{"compound": "wurtzite AlN with La on 25% of the cation sites, with the dopants filling adjacent basal planes in turn", "system": "stress-free, Al36La12N48 cell", "method": "DFT (LDA)", "remark": "not checked against measurements", "lattice constant a [Å]": 3.237, "lattice constant c [Å]": 5.427}
{"compound": "sphalerite-type AlN with Gd occupying 8.33% of the cation sublattice", "system": "fully relaxed Al₄₄Gd₄N₄₈ supercell, one special quasi-random structure", "method": "DFT-PBEsol", "remark": "not checked against measurements", "lattice constant a [Å]": 4.451}
{"compound": "Sr/Sn co-substituted wurtzite AlN with cation-site fractions of 12.5% Sr and 12.5% Sn", "system": "fully relaxed Al₃₆Sr₆Sn₆N₄₈ supercell, one special quasi-random structure", "method": "DFT-r2SCAN", "remark": "not checked against measurements", "lattice constant a [Å]": 3.264, "lattice constant c [Å]": 5.220}
{"compound": "rutile TiO₂ with 4 Ti replaced by Ta, plus 1 Ti vacancy, per 12 formula units", "system": "lowest arrangement found, stress-free, space group Pmmm, the ideal rutile cell's axes a ≤ b", "method": "DFT (LDA)", "remark": "not checked against measurements; the rutile cell can't hold a distortion that may lower it", "lattice constant a [Å]": 4.625, "lattice constant b [Å]": 4.625, "lattice constant c [Å]": 2.970, "volume per formula unit [Å³]": 31.77}
{"compound": "polar orthorhombic (Pca21) HfO2 with uncompensated vacancies on 3.12% of the O sites", "system": "stress-free, Hf32O62 cell", "method": "DFT-r2SCAN", "remark": "not checked against measurements", "lattice constant a [Å]": 5.245, "lattice constant b [Å]": 5.028, "lattice constant c [Å]": 5.042}
{"compound": "Na-doped rocksalt Zn₀.₆₇Mg₀.₃₃O with 4.17% cation substitution and charge-compensating vacancies on 2.08% of the oxygen sites", "system": "fully relaxed Zn₃₀Mg₁₆Na₂O₄₇ supercell, one special quasi-random structure", "method": "r2SCAN+rVV10", "remark": "not checked against measurements", "lattice constant a [Å]": 4.244}
{"compound": "Pca2₁ HfO₂ with 6.25% Sc on cation sites, compensated by vacancies on 1.56% of O sites", "system": "fully relaxed Hf₃₀Sc₂O₆₃ supercell, one special quasi-random structure", "method": "DFT (LDA)", "remark": "not checked against measurements", "lattice constant a [Å]": 5.174, "lattice constant b [Å]": 4.977, "lattice constant c [Å]": 5.009}
{"compound": "rutile-phase TiO₂", "system": "(111) layer strained 50% of the way to a lattice match with RuO₂, symmetry C2/m, ideal rutile parent-cell axes, a ≤ b", "method": "DFT (LDA)", "remark": "not checked against measurements; its symmetry isn't settled", "lattice constant a [Å]": 4.522, "lattice constant b [Å]": 4.522, "lattice constant c [Å]": 2.936, "volume per formula unit [Å³]": 30.01, "largest deviation of a cell angle from 90° [degrees]": 0.8}
{"compound": "zinc blende ZnO with uncompensated vacancies on 2.08% of the O sites", "system": "no applied stress or strain, modeled with a Zn₄₈O₄₇ cell", "method": "DFT-r2SCAN", "remark": "not checked against measurements", "lattice constant a [Å]": 4.538}
{"compound": "B3-type GaN with cation-site occupancies of 25% Ca and 25% Ti", "system": "fully relaxed Ga₂₄Ca₁₂Ti₁₂N₄₈ supercell, one special quasi-random structure", "method": "DFT-r2SCAN", "remark": "not checked against measurements", "lattice constant a [Å]": 4.708}
{"compound": "wurtzite ZnO with Cd on 4.17% of the cation sites", "system": "stress-free, one quasi-random Zn46Cd2O48 cell", "method": "r2SCAN+rVV10", "remark": "not checked against measurements", "lattice constant a [Å]": 3.240, "lattice constant c [Å]": 5.217}
{"compound": "SrTiO₃–CaTiO₃ perovskite superlattice with (111) orientation", "system": "alternating layers 3 and 1 cation planes thick, no external stress, P1 structure, pseudocubic setting with a ≤ b ≤ c", "method": "r2SCAN+rVV10", "remark": "not checked against measurements", "lattice constant a [Å]": 3.880, "lattice constant b [Å]": 3.881, "lattice constant c [Å]": 3.881, "volume per formula unit [Å³]": 58.45, "mean bond angle at the anions that join octahedra [degrees]": 166.4, "largest deviation of a cell angle from 90° [degrees]": 0.1}
{"compound": "Zr-alloyed SrTiO₃ perovskite with 7 Zr on the Ti sublattice per 8 formula units", "system": "one quasi-random atomic arrangement, vanishing stress tensor, symmetry P1̄, pseudo-cubic axes a, b, c from shortest to longest", "method": "DFT (LDA)", "remark": "not checked against measurements", "lattice constant a [Å]": 4.025, "lattice constant b [Å]": 4.032, "lattice constant c [Å]": 4.036, "volume per formula unit [Å³]": 65.51, "mean bond angle at the anions that join octahedra [degrees]": 155.7, "largest deviation of a cell angle from 90° [degrees]": 0.4}
{"compound": "IrGe", "space_group": "Pnma", "system": "b is the shortest and c the longest lattice vector", "method": "DFT-r2SCAN", "lattice constant a [Å]": 5.566, "lattice constant b [Å]": 3.583, "lattice constant c [Å]": 6.274, "lab value": "a = 5.611, b = 3.49, c = 6.281 Å (diffraction, on the paper's own axes)"}
{"compound": "CaCu5", "space_group": "P6/mmm", "method": "RPBE", "lattice constant a [Å]": 5.184, "lattice constant c [Å]": 4.1117, "lab value": "a = 5.1, c = 4.1 Å (CaCu5 type)"}
{"compound": "polar orthorhombic ZrO₂ containing Si on 3.12% of cation sites and uncompensated V_O on 1.56% of O sites", "system": "fully relaxed Zr₃₁SiO₆₃ supercell, one special quasi-random structure", "method": "DFT (LDA)", "remark": "not checked against measurements", "lattice constant a [Å]": 5.210, "lattice constant b [Å]": 5.001, "lattice constant c [Å]": 5.000}
{"compound": "Zr-doped rocksalt GaN with Zr on 12.5% of cation sites and charge-compensating cation vacancies on 4.17%", "system": "fully relaxed Ga₄₀Zr₆N₄₈ supercell, one special quasi-random structure", "method": "r2SCAN+rVV10", "remark": "not checked against measurements", "lattice constant a [Å]": 4.281}
{"compound": "Pca2₁ ZrO₂ with 6.25% Er on cation sites, compensated by vacancies on 1.56% of O sites", "system": "fully relaxed Zr₃₀Er₂O₆₃ supercell, one special quasi-random structure", "method": "DFT (LDA)", "remark": "not checked against measurements", "lattice constant a [Å]": 5.219, "lattice constant b [Å]": 5.030, "lattice constant c [Å]": 5.058}
{"compound": "zinc blende AlN with Zn on 2.08% of the cation sites and O on 2.08% of the anion sites", "system": "stress-free, one quasi-random Al47ZnN47O cell", "method": "DFT-r2SCAN", "remark": "not checked against measurements", "lattice constant a [Å]": 4.374}
{"compound": "IrPdB", "space_group": "Fdd2", "system": "lattice parameters ordered b > a > c", "method": "DFT-r2SCAN", "lattice constant a [Å]": 8.793, "lattice constant b [Å]": 10.175, "lattice constant c [Å]": 6.645, "lab value": "a = 8.771, b = 10.131, c = 6.621 Å (diffraction, on the paper's own axes)"}
{"compound": "rutile-type TiO₂–SiO₂ superlattice with (100) interfaces", "system": "3/1 cation-layer period, stress-free, P2/m symmetry, axes of the parent rutile cell", "method": "DFT (LDA)", "remark": "not checked against measurements", "lattice constant a [Å]": 4.487, "lattice constant b [Å]": 4.452, "lattice constant c [Å]": 2.851, "volume per formula unit [Å³]": 28.48, "largest deviation of a cell angle from 90° [degrees]": 0.5}
{"compound": "wurtzite AlN with Zn on 16.7% of the cation sites and Ti on 16.7% of the cation sites", "system": "(0001) film at -1% biaxial strain, one quasi-random Al32Zn8Ti8N48 cell", "method": "DFT (LDA)", "remark": "not checked against measurements", "lattice constant a [Å]": 3.111, "lattice constant c [Å]": 5.029}
{"compound": "Zr5Ge3", "space_group": "P63/mcm", "method": "DFT-r2SCAN", "lattice constant a [Å]": 8.083, "lattice constant c [Å]": 5.616, "lab value": "a = 7.993, c = 5.597 Å (Mn5Si3 type)"}
{"compound": "Sn-alloyed SrTiO₃ perovskite with 5 Sn on the Ti sublattice per 8 formula units", "system": "one SQS supercell relaxed to zero stress, P1 symmetry, pseudocubic a ≤ b ≤ c", "method": "r2SCAN+rVV10", "remark": "not checked against measurements; its symmetry isn't settled", "lattice constant a [Å]": 3.978, "lattice constant b [Å]": 3.984, "lattice constant c [Å]": 3.996, "volume per formula unit [Å³]": 63.33, "mean bond angle at the anions that join octahedra [degrees]": 163.8, "largest deviation of a cell angle from 90° [degrees]": 0.2}
{"compound": "B2 ScIr", "method": "RPBE", "lattice constant a [Å]": 3.252, "lab value": "a = 3.205 Å (CsCl type)"}
{"compound": "calcium and silicon co-doped AlN, rocksalt phase, at 8.33% and 8.33% of the cation sites, respectively", "system": "fully relaxed Al₄₀Ca₄Si₄N₄₈ supercell, one special quasi-random structure", "method": "DFT (LDA)", "remark": "not checked against measurements", "lattice constant a [Å]": 4.073}
{"compound": "planar-constrained hexagonal h-Al₀.₇₅Sc₀.₂₅N with 8.33% of the cations replaced by La", "system": "+2% biaxial strain relative to the wurtzite phase's (0001) plane, one Al₃₂Sc₁₂La₄N₄₈ SQS cell", "method": "r2SCAN+rVV10", "remark": "not checked against measurements", "lattice constant a [Å]": 3.358, "lattice constant c [Å]": 4.578}
{"compound": "zinc blende GaN with Zn on 8.33% of the cation sites and O on 8.33% of the anion sites", "system": "stress-free, one quasi-random Ga44Zn4N44O4 cell", "method": "DFT-PBEsol", "remark": "not checked against measurements", "lattice constant a [Å]": 4.504}
{"compound": "Sn-substituted anatase TiO₂ (1 Sn on Ti sites per 8 formula units)", "system": "(101) film at +2% biaxial strain, space group Cm, the ideal anatase cell's axes", "method": "r2SCAN+rVV10", "remark": "not checked against measurements", "lattice constant a [Å]": 3.746, "lattice constant b [Å]": 3.868, "lattice constant c [Å]": 9.841, "volume per formula unit [Å³]": 35.64, "largest deviation of a cell angle from 90° [degrees]": 1.6}
{"compound": "rutile TiO₂ with 2 Ti replaced by La and 1 oxygen vacancy in a supercell of 8 formula units", "system": "minimum-energy arrangement among those tried, (110) film, biaxial in-plane strain = 0%, P1, ideal rutile coordinate system with a ≤ b", "method": "DFT-PBEsol", "remark": "not checked against measurements; the rutile cell is partly reconstructed; for one orientation of the dopants", "lattice constant a [Å]": 5.105, "lattice constant b [Å]": 5.124, "lattice constant c [Å]": 3.043, "volume per formula unit [Å³]": 38.57, "largest deviation of a cell angle from 90° [degrees]": 13.5}
{"compound": "perovskite-phase SrTiO₃ with La occupying 1 of the Sr sites and Al occupying 1 of the Ti sites in 4 formula units", "system": "most stable of the configurations considered, (110) layer under +2% equibiaxial strain, sp. gr. P1, a ≤ b (pseudocubic)", "method": "r2SCAN+rVV10", "remark": "not checked against measurements; for one orientation of the dopants", "lattice constant a [Å]": 3.877, "lattice constant b [Å]": 3.879, "lattice constant c [Å]": 3.943, "volume per formula unit [Å³]": 59.24, "mean bond angle at the anions that join octahedra [degrees]": 171.4, "largest deviation of a cell angle from 90° [degrees]": 1.9}
{"compound": "Pt3Tl2", "space_group": "P63/mmc", "method": "DFT-r2SCAN", "lattice constant a [Å]": 5.688, "lattice constant c [Å]": 14.031, "lab value": "a = 5.637, c = 13.845 Å (hexagonal Pt3Tl2 type, 300 K, time-of-flight neutron powder diffraction)"}